DFT results

Experimentally, Mn3Pt (cubic L1_2, Pm-3m) has a band gap of 0 eV (metallic, no gap). According to r2SCAN meta-GGA, Mn3Pt (Pm-3n) has a computed bandgap of 0.00 eV. At the DFT (PBEsol) level, MnNi2In3 (P4/mmm) (under 3 GPa pressure) shows an average volume per atom of 15.1 Å³ per atom. According to BEEF-vdW, ZrMnGe (I4/mmm) (+0.75% [001] uniaxial strain) has a computed bandgap of 0.00 eV. According to r2SCAN meta-GGA, Zr4NiSi4 (C2/m) has a heat of formation of -0.97 eV per atom. At the r2SCAN meta-GGA level, Rb2CaCl2I2 (I4/mmm) shows a heat of formation of -2.24 eV per atom. At the r2SCAN meta-GGA level, MgTiO3 (R-3c) shows a harmonic average of the effective mass of holes over crystal directions of 0.670 m0 and a median optical transition energy of 6.197 eV. At the BLYP level, Ba2HfTaO6 (P4/mmm) shows an average DOS within approximately ±0.2 eV of the Fermi level of 0.237 states/eV per atom. According to HSE06 hybrid DFT, NaLiTa2O6 (R3) (R3 order with 50% unlike pairs) has a mass density of 6.528 g/cm^3, an average nearest-neighbor distance of 1.922 Å, a unit-cell parameter a of 5.353 Å and a lattice parameter c of 30.00 Å. According to DFT-LDA, NiAgAl2 (Imm2) (remark: doubtful: it includes the strain energy of another functional's geometry) has a heat of formation of -0.23 eV per atom. At the DFT (PBEsol) level, Ca2Sn4BiSb3 (Pm) shows a distance from bismuth to the closest atom in its first coordination shell of 3.221 Å and a largest Bi–ligand distance in the first coordination shell of 3.764 Å. According to SCAN, LaRuGeSi (P2_1/m) (remark: doubtful: it includes the strain energy of another functional's geometry) has a heat of formation of -0.92 eV per atom. At the vdW-DF3-opt2 level, C2HgN2Se2 (P2_1/c) shows an average volume per atom of 21.2 Å³ per atom. At the DFT (PBEsol) level, Co6CuAu (P2/m) shows an average DOS within approximately ±0.2 eV of the Fermi level of 1.052 states/eV per atom, a spin polarization near the Fermi level of -69.66 % and a maximum site-projected spin moment of 1.650 μ_B. At the DFT (PBEsol) level, Ti3PtO (Pm-3m) shows a mass density of 8.907 g/cm^3, an average nearest-neighbor distance of 2.189 Å, a unit-cell parameter a of 4.044 Å and an average Pt-site bond length (12 nearest neighbors) of 2.859 Å. At the HSE12s level, Rh7Au (Fm-3m) shows a B_0 of 268 GPa. At the MACE-MPA-0 (machine-learned potential) level, NbCo3NiAg (Cm) (Cm atomic arrangement with 42% mixed pairs) shows a S-wave velocity of the polycrystalline material of 3.031 km s⁻¹ and a Debye temperature Θ_D from the average sound velocity of 431.1 K. At the HSE06 hybrid DFT level, Li2Ga2Se3Te (C2) shows an average volume per atom of 24.9 Å³ per atom. According to GW (G₀W₀@HSE06), Cd2Zn4S5Te (P3) (-4.5% biaxial strain in (0001), no Poisson relaxation) has a computed bandgap of 3.22 eV. At the LDA+U level, YCrO3 (Pnma) (remark: not the ground state) shows a net magnetic moment μ of 0.60 μB/atom. At the DFT (PBEsol) level, CoB2PbO6 (R-3) (fixed CoB2SnO6 cell) (remark: doubtful: the cells may be in different spin or electronic states, so their differences needn't come from the stated change) shows an average DOS within approximately ±0.2 eV of the Fermi level of 0.421 states/eV per atom. At the vdW-DF-cx level, LiRhSe2 (P-3m1) (at 4 GPa) shows a second-order elastic constant C33 of 95.04 GPa, a second-order elastic constant C44 of 54.01 GPa, a Poisson's ratio (Voigt–Reuss–Hill average) of 0.286, a longitudinal sound speed in the polycrystalline material of 4.758 km s⁻¹, a S-wave velocity of the polycrystalline material of 2.604 km s⁻¹ and a Debye temperature Θ_D from the average sound velocity of 335.6 K. At the PBEsol+DMFT level, PdPt5 (C2/m) (under 7.5 GPa pressure) shows a computed bandgap of 0.00 eV. According to r2SCAN meta-GGA, eta-UO3 (under +1.8% shear between [100] and [010]) (remark: without LO-TO splitting) has an ω_max(Γ) of 797 cm⁻¹. According to EAM (force field), Fe3CoPt2 (P2/m) (-1.2% (010) biaxial strain) has an average volume per atom of 12.1 Å³ per atom. According to r2SCAN meta-GGA, SrPbHgO2Cl2 (Cm) has a B_0 of 43 GPa. According to AM05, BaSrZr2O6 (Imm2) (+1% [100] uniaxial strain) has a computed direct gap E_g,dir of 3.500 eV. According to WC, CsMg3CdBi3 (Pmm2) has a harmonic average of the effective mass of holes over crystal directions of 0.174 m0. At the DFT (PBEsol) level, CoPSe (P2_1/c) (+1.2% (100) biaxial strain) shows an average volume per atom of 14.7 Å³ per atom. According to HSE06 hybrid DFT, Hf3TiCr2Si4 (Amm2) has a computed bandgap of 0.00 eV. At the optPBE-vdW level, SrCrO2 (P4/mmm) (+2% (100) biaxial strain) shows an average volume per atom of 14.2 Å³ per atom. At the DFT (PBEsol) level, B-Ta2O5 shows an effective mass of electrons of 1.79 m0. According to r2SCAN meta-GGA, Cs2MoBr5I (I4mm) (-1.5% (001) biaxial strain) has an average DOS within approximately ±0.2 eV of the Fermi level of 0.648 states/eV per atom, a spin polarization near the Fermi level of 100 % and a maximum site-projected spin moment of 1.798 μ_B.